{"formula": "rhombohedral Al4HfZrC5", "sg": "R3m", "case": "at 1.5 GPa", "xc": "PET-OMAD-S (machine-learned potential)", "volume [A^3/atom]": 11.7}
{"formula": "cubic lead titanium oxide", "case": "at 3 GPa", "xc": "PBE", "volume [A^3/atom]": 12.3, "expt.": "PbTiO3 (P4mm) at ambient pressure: volume 12.62 Å³/atom (298 K, diffraction)"}
{"formula": "TiNiGe", "sg": "Pnma", "case": "at 3 GPa", "xc": "PBEsol", "volume [A^3/atom]": 13.3}
{"formula": "cubic BZO", "sg": "Pm-3m", "case": "-1.5% biaxial strain in the (001) plane", "xc": "PET-MAD-S 1.6+D3(BJ) (machine-learned potential)", "volume [A^3/atom]": 14.4, "expt.": "unstrained BaZrO3 (Pm-3m): volume 14.73 Å³/atom (diffraction)"}
{"formula": "tetragonal NaLaZr2O6", "sg": "I-42m", "case": "-2% biaxial strain in the (001) plane", "xc": "PET-MAD-S 1.6+D3(BJ) (machine-learned potential)", "volume [A^3/atom]": 13.0}
{"formula": "rock-salt BaS", "sg": "Fm-3m", "case": "at 1.5 GPa", "xc": "r2SCAN", "volume [A^3/atom]": 32.1, "expt.": "BaS (Fm-3m) at ambient pressure: volume 32.58 Å³/atom (diffraction)"}
{"formula": "rhombohedral Ru2Ir2Co", "sg": "R3m", "case": "+4.5% uniaxial strain along [0001]", "xc": "PET-OMat-S (machine-learned potential)", "volume [A^3/atom]": 14.0}
{"formula": "YSc2InN4", "sg": "Pmm2", "case": "-1% biaxial strain in the (001) plane", "xc": "PBEsol", "volume [A^3/atom]": 12.2}
{"formula": "tetragonal Sc2TiS4Cl2", "sg": "I4/mmm", "xc": "PET-OMat-S (machine-learned potential)", "volume [A^3/atom]": 28.9}
{"formula": "rhombohedral SrSi2 (strontium disilicide)", "sg": "R-3m", "xc": "LDA", "volume [A^3/atom]": 23.0, "expt.": "SrSi2 (P4332): volume 23.26 Å³/atom (diffraction)"}
{"formula": "α-BiI", "sg": "C2/m", "case": "started as C2/m (form 2)", "xc": "PBE+D3(BJ)", "volume [A^3/atom]": 39.1, "expt.": "volume 39.31 Å³/atom (diffraction)"}
{"formula": "monoclinic Ta2W3", "sg": "C2/m", "xc": "AM05", "volume [A^3/atom]": 16.3}
{"formula": "orthorhombic LiH2OBr", "sg": "Cmcm", "xc": "PBEsol", "volume [A^3/atom]": 12.2, "expt.": "volume 12.80 Å³/atom (diffraction)"}
{"formula": "Au", "sg": "Fm-3m", "xc": "PBE", "volume [A^3/atom]": 17.9, "expt.": "volume 16.88 Å³/atom (293 K, diffraction)"}
{"formula": "rhombohedral PdHfO3", "sg": "R-3", "case": "+1% uniaxial strain along [0001]", "xc": "PET-OMAD-S (machine-learned potential)", "volume [A^3/atom]": 12.3}
{"formula": "Zn4Se3S", "sg": "Pm-3m", "xc": "PBEsol", "volume [A^3/atom]": 17.7}
{"formula": "Sn3Ge4Se4Te3", "sg": "R3m", "xc": "PBEsol", "volume [A^3/atom]": 25.6}
{"formula": "rocksalt hafnium monocarbide", "xc": "AM05", "volume [A^3/atom]": 12.2}
{"formula": "orthorhombic Y2TaNbO8", "sg": "C222", "case": "+2.4% uniaxial strain along [001]", "xc": "PET-MAD-S 1.6+D3(BJ) (machine-learned potential)", "volume [A^3/atom]": 14.7}
{"formula": "monoclinic Sn6PbSi3", "sg": "Cm", "xc": "r2SCAN", "volume [A^3/atom]": 30.7}
{"formula": "orthorhombic GaAlAsSb", "sg": "Pmm2", "xc": "PET-MAD-S 1.6 (machine-learned potential)", "volume [A^3/atom]": 25.9}
{"formula": "GaSnN2", "sg": "R-3m", "case": "at 7.5 GPa", "xc": "MACE-MPA-0 (machine-learned potential)", "volume [A^3/atom]": 11.6}
{"formula": "orthorhombic TaTiSi2", "sg": "Cmmm", "xc": "BLYP", "volume [A^3/atom]": 16.3}
{"formula": "Ba3Ti2SnO9", "sg": "Amm2", "xc": "rigid-ion Morse (force field)", "remark": "doubtful", "volume [A^3/atom]": 13.2}
{"formula": "monoclinic In5AlSb6", "sg": "Cm", "case": "+1.5% uniaxial strain along [010]", "xc": "r²SCAN+SOC", "volume [A^3/atom]": 34.5}
{"formula": "rhombohedral GaInO3", "sg": "R32", "case": "-1.5% uniaxial strain along [0001]", "xc": "MACE-MPA-0+D3(BJ) (machine-learned potential)", "volume [A^3/atom]": 11.3, "expt.": "unstrained GaInO3 (P63/mmc): volume 11.42 Å³/atom (diffraction)"}
{"formula": "La4N2Se3", "sg": "Pnnm", "xc": "MACE-MPA-0+D3(BJ) (machine-learned potential)", "remark": "doubtful: it relaxed to a cell whose proportions differ from the given one's by over 8%", "volume [A^3/atom]": 24.7}
{"formula": "trigonal NbSnSSe3", "sg": "P3m1", "xc": "r²SCAN+rVV10", "volume [A^3/atom]": 23.1}
{"formula": "HfNbV2O8", "sg": "P2/m", "case": "+4.5% biaxial strain in the (001) plane", "xc": "LDA", "volume [A^3/atom]": 11.0}
{"formula": "LaNiSi", "sg": "I41md", "xc": "PBE", "volume [A^3/atom]": 20.5}
{"formula": "Mn2O3", "sg": "Ia-3", "xc": "PBEsol", "volume [A^3/atom]": 10.3, "expt.": "volume 10.45 Å³/atom (diffraction)"}
{"formula": "trigonal B2NSb", "sg": "P-3m1", "xc": "rev-vdW-DF2", "volume [A^3/atom]": 11.7}